Simulation summary

1. MgCu2-type SrAl2 in Fd-3m: optB88-vdW (remark: without LO-TO splitting) highest-frequency Γ mode without LO–TO splitting 273 cm^-1
2. Ta$_{2}$Nb in No. 164: DFT-PBEsol (remark: without LO-TO splitting) highest-frequency Γ mode without LO–TO splitting 171 cm^-1
3. FePd in No. 123, on the lattice of NiFe: CHGNet 0.3.0 (machine-learned potential) (remark: without LO-TO splitting) highest-frequency Γ mode without LO–TO splitting 354 cm^-1
4. TiMg$_{2}$O$_{4}$ in No. 227, on the lattice of Mg2SiO4: DFT-PBEsol (remark: without LO-TO splitting) highest-frequency Γ mode without LO–TO splitting 864 cm^-1; vs measured: unstrained TiMg2O4 (alloy, Fd-3m): highest zone-centre phonon 728 cm⁻¹ (Raman spectroscopy)